Calculated properties

* RbOs2C6 (Fd-3m): r²SCAN+rVV10 computed VBM–CBM gap 0.00 eV
* ordered Hf0.75Zr0.25O2 (P-4m2), -1.2% (001) biaxial strain: GW (G0W0@PBE) computed VBM–CBM gap 6.11 eV
* Li4CaHgSn2 (R-3m): PBE computed VBM–CBM gap 0.00 eV
* Hg3Se2Te (P-3m1), using the Pb3Se2Te cell parameters: r2SCAN computed VBM–CBM gap 0.00 eV
* Pb2MoWO8 (I-4), ε_[110] = -1%, uniaxial: PBE computed VBM–CBM gap 2.86 eV
* In5GaSe6, 2D sheet, biaxially strained in plane by +2.4%: rVV10 computed VBM–CBM gap 0.94 eV
* S (P3121): PBEsol0 computed VBM–CBM gap 4.29 eV [lab value: S (native sulfur, Fddd): band gap = 2.6 eV (approximate)]
* Ba4AlFeNb2O12 (Amm2), ε_[010] = +3%, uniaxial: HSE06 computed VBM–CBM gap 1.80 eV
* WMoSe4, sheet: LDA computed VBM–CBM gap 1.57 eV
* GeHfO2S (P4/mmm): HSE06@PBE computed VBM–CBM gap 1.65 eV
* PbGeSi4N8 (Pm): PBE computed VBM–CBM gap 1.76 eV
* Ba3HfSn2O9 (P4/mmm), -3% (001) biaxial strain: HSE06@PBE computed VBM–CBM gap 3.52 eV
* InBAl2N4 (P-42m): PBE computed VBM–CBM gap 1.98 eV
* Ba2ZrSnO6 (P4/mmm): PBE computed VBM–CBM gap 3.22 eV [lab value: BaZr0.5Sn0.5O3 (alloy, Pm-3m): band gap = 4.2 eV (UV-vis diffuse reflectance at room temperature)]
* CuSe2NbO7 (Cmcm): B3LYP computed VBM–CBM gap 1.69 eV
* Ba2HfTiO6 (P4/mmm): HSE06 (remark: doubtful: the cells may differ in a second way, such as a distortion that only some of them made, so their differences needn't come from the stated change) computed VBM–CBM gap 3.89 eV [lab value: BaHf0.5Ti0.5O3 (alloy, amorphous): optical gap = 4.6 eV (film, spectroscopic ellipsometry)]
* InGaAlSb3 (P3m1), -3.6% (0001) biaxial strain: RPBE computed VBM–CBM gap 0.19 eV
* SnHf2O6 (C222): mBJ computed VBM–CBM gap 6.07 eV
* CoCuTe4 (P2_1/c), +3% (001) biaxial strain: PBE computed VBM–CBM gap 0.00 eV
* ZrSi5N8 (Pm), -2.4% biaxial strain in the (100) plane: HSE06@PBE computed VBM–CBM gap 3.90 eV
* ordered Ta0.25Nb0.75P (Pmmm): PBE computed VBM–CBM gap 0.00 eV
* LiCuS (F-43m), at a pressure of 12 GPa: GW (G0W0@PBE) computed VBM–CBM gap 1.98 eV [lab value: LiCuS (phase not stated): optical gap = 2.5 eV (forbidden direct transition assumed, sputtered film, optical transmission and reflection)]
* InHF2 (P4/mmm): HSE06@PBE computed VBM–CBM gap 2.33 eV
* Hf2ZrTiO8 (Cmm2): PW91 computed VBM–CBM gap 2.49 eV